Benchmark for TbZn2 (Imma)

Volume
- calculated, r2SCAN: 19.75 Å³/atom
- calculated, PBE: 20.27 Å³/atom
- measured: 20.15 Å³/atom (diffraction)
- measured: 20.31 Å³/atom (diffraction)